Computed values

With revTPSS, we obtain for Co<sub>8</sub>NbTa<sub>2</sub>Ti (#156) a magnetic moment per atom of 0.4 Bohr magnetons per atom.
Calculations on TaNaO<sub>3</sub> (#127) (under an applied pressure of 8 GPa) with DFT-LDA yield a calculated lowest direct band-gap energy E<sub>dir</sub> of 2.750 eV. Measurements on TaNaO3 (perovskite, Pnma) at ambient pressure find a band gap of 4.0 eV (powder, solid-state synthesis at 850 °C).
With RPBE, we obtain for Pb3SiSe (P3m1) (remark: doubtful: it includes the strain energy of another functional's geometry) a formation energy per atom of 0.0 eV per atom.
With DFT (PBEsol), we obtain for MgBa<sub>2</sub>Cl<sub>4</sub>I<sub>2</sub> (#139) (under an applied pressure of 0.5 GPa) a mean atomic volume of 35 Å³ per atom.
Calculations on Ga<sub>2</sub>BAs<sub>3</sub> (#44) (-3% biaxial strain in (010), no Poisson relaxation) with DFT (PBE) yield an average distance from each atom to its closest neighbor of 2.195 Å, a min. As–1NN distance of 2.069 Å and a longest As bond length in the first coordination shell of 2.448 Å.
Calculations on TiSiO<sub>4</sub> (#187) (uniaxial ε_[11-20] = +1%, ε<sub>⊥</sub> = 0) with DFT (PBE) (remark: without LO-TO splitting) yield a maximum zone-center phonon frequency (no LO-TO splitting) of 1151 cm⁻¹.
Calculations on ScSbO<sub>4</sub> (#65) with DFT-LDA yield an average electron effective mass of 0.32 mₑ.
With r2SCAN meta-GGA, we obtain for MoZrN<sub>2</sub> (#12) (remark: doubtful: the average over energy may be far from the value at the Fermi level itself, and can even change the other way) a density of states within about 0.4 eV of the Fermi energy of 0.372 states/eV per atom.
With revPBE, we obtain for In<sub>3</sub>BP<sub>2</sub>As<sub>2</sub> (#8) a calculated band-gap energy of 0.0 eV.
Calculations on Mn21B6Pb2 (Fm-3m) with DFT (PBE) yield a largest local magnetic moment (spin contribution) of 1.980 μB.
Calculations on B2NP (R3m) with DFT-LDA (remark: without LO-TO splitting) yield a maximum zone-center phonon frequency (no LO-TO splitting) of 1006 cm⁻¹.
Calculations on FeLiNO<sub>4</sub> (#62) with rev-vdW-DF2 (remark: not the ground state) yield a magnetic moment per atom of 0.6 Bohr magnetons per atom.
With DFT (PBEsol), we obtain for rock-salt VN a mean atomic volume of 8 Å³ per atom. Experimentally, VN (Fm-3m) has a volume of 8.79 Å³/atom (diffraction).
Calculations on Pt2RuIrSi4 (Pm, monoclinic) (at p = 12 GPa) with DFT (PBE) yield a density of states within about 0.2 eV of the Fermi energy of 0.208 states/eV per atom, a spin polarization around the Fermi energy of 9.20 % and a largest local magnetic moment (spin contribution) of 0.187 μB.
Calculations on PbZrBa<sub>2</sub>O<sub>6</sub> (#87) with DFT (PBEsol) (remark: doubtful: the cell is unstable against strain in DFT) yield a C<sub>11</sub> of 226.9 GPa, a C<sub>12</sub> of 86.00 GPa, a C<sub>13</sub> of 91.71 GPa, a C<sub>33</sub> of 262.3 GPa, a C<sub>44</sub> of -7.33 GPa and a shear modulus (VRH average) of 29.38 GPa.
With DFT (PBEsol), we obtain for a 2D form of HfZrTiS6 a harmonic mean of the directional hole effective masses of 0.213 mₑ.
Calculations on Sn<sub>4</sub>ZrS<sub>10</sub> (#164) with HSE06@PBE yield a calculated band-gap energy of 1.9 eV.
With DFT (PBEsol), we obtain for AlBN2 (P3m1) a mean atomic volume of 8 Å³ per atom.
With WC, we obtain for Mo<sub>2</sub>W<sub>2</sub>S<sub>7</sub>Se (#6) an average electron effective mass of 0.67 mₑ.
With PET-OMat-S (machine-learned potential), we obtain for PdPt<sub>3</sub>Si<sub>4</sub> (#6) an incompressibility of 167 GPa.
Calculations on ZrCo<sub>2</sub>Si<sub>2</sub> (#139) (-0.75% [110] uniaxial strain) with WC yield a density of states within about 0.2 eV of the Fermi energy of 0.491 states/eV per atom.
Calculations on W<sub>2</sub>N (#141) with PET-MAD-S 1.6 (machine-learned potential) yield a formation energy per atom of -0.1 eV per atom. As measured, W2N (Fm-3m) has a formation enthalpy of -17.2 kcal/mol (298 K).
Calculations on BaBi3 (Pm-3m) with DFT (PBEsol) yield a density of states within about 0.2 eV of the Fermi energy of 0.556 states/eV per atom, an average electron speed at the Fermi level of 8.258 10⁵ m/s, a Drude ħω_p (rms average over x, y and z) of 6.200 eV and a (ρλ)_avg over directions of 13.00 10⁻¹⁶ Ω m².
Calculations on ReVSTe<sub>3</sub> (#156) (under an applied pressure of 2 GPa) with PBE+D3(BJ) yield a density of states within about 0.2 eV of the Fermi energy of 0.710 states/eV per atom.